Simulation summary

DFT (PBE) gives the (110) surface of FeAl (Pm-3m) (4.1 Å film) a N(E) within ~0.2 eV of EF of 0.985 states/eV per atom, a DOS spin polarization near EF of -47.16 % and a maximum local spin moment of 2.253 μ_B.
DFT (r2SCAN) gives monoclinic ScAl5N6 (scandium aluminum nitride) (Cm) a calculated maximum gap around the Fermi energy of 4.493 eV and a calculated gap between the highest occupied and lowest unoccupied levels of 4.493 eV.
LAK predicts that HfVSi2Ge2 (F222) has a N(E) within ~0.4 eV of EF of 0.314 states/eV per atom.
DFT (r2SCAN) predicts that scheelite-type LuVO4(001) surface (5.5 Å film) has an ionization potential (IP) of 7.78 eV.
DFT (PBEsol) predicts that a neutral O vacancy (site 1 of 4) in LaYH2O4 (Pm) (32-atom cell) has a mean outward displacement of first-shell atoms from the defect site of 0.071 angstrom and a largest displacement of a host atom of 0.368 angstrom.
HSE06@PBE predicts that scheelite-type ZrGeO4(001) surface (8.0 Å film) has a calculated VBM–CBM gap of 5.49 eV.
PBE+D3(BJ) gives hexagonal BiTeCl (P63mc) an enthalpy of formation of -0.64 eV/atom. Measurements on it find a formation enthalpy of -165.2 kJ/mol (298 K, from decomposition vapour pressure data).
GFN1-xTB (tight binding) predicts that a neutral Si monovacancy (site 2 of 4) in trigonal TaSi4C5 (P3m1) (40-atom cell) has a N(E) within ~0.4 eV of EF of 0.319 states/eV per atom.